First-principles data

Formula & Space group & System & Functional & Result & lab value \\
\hline
rhombohedral CoCu2Al & R3m & - & PBE & ⟨ρλ⟩ (orientational average) 11.57 10⁻¹⁶ Ω m²; ρλ figure of merit for basal-plane transport 11.30 10⁻¹⁶ Ω m²; c-axis resistivity scaling figure of merit (ρ_0λ) 12.14 10⁻¹⁶ Ω m² & - \\
Ti2CN & P4/mmm & on the lattice of Zr2CN & PBE & ⟨ρλ⟩ (orientational average) 10.91 10⁻¹⁶ Ω m²; ρλ figure of merit for basal-plane transport 11.12 10⁻¹⁶ Ω m²; c-axis resistivity scaling figure of merit (ρ_0λ) 10.53 10⁻¹⁶ Ω m²; Poisson's ratio (Hill) 0.109; longitudinal wave velocity of the polycrystalline aggregate 6.761 km s⁻¹; aggregate shear-wave velocity V_S 4.479 km s⁻¹ & unstrained Ti2CN (alloy, Fm-3m): Poisson's ratio = 0.17 (sound velocity) \\